Simulation summary

DFT-r2SCAN run on TiPt8 in I4/mmm, uniaxial strain ∥ [001]: +0.5% finished: lattice constant a = 8.343 Å, lattice constant c = 3.935 Å, density = 19.51 g/cm³, mean distance to the nearest neighbour = 2.726 Å, shortest distance from Ti to its first shell of neighbours = 2.743 Å, longest distance from Ti to its first shell of neighbours = 2.744 Å; vs experiment: unstrained TiPt8 (I4/mmm): a = 8.312, c = 3.897 Å (diffraction)